Calculated properties

Calculations on 3R-WSe2 (ε_biax = +1% in the (0001) plane) with r2SCAN+D3(BJ) yield a volume per atom of 21 Å^3/atom. Measurements on unstrained WSe2 (P63/mmc) find a volume of 20.26 Å³/atom (diffraction). With r2SCAN, we obtain for ZnAg2SiSSe3 (Cm) (ε_biax = -0.8% in the (100) plane) a volume per atom of 23 Å^3/atom.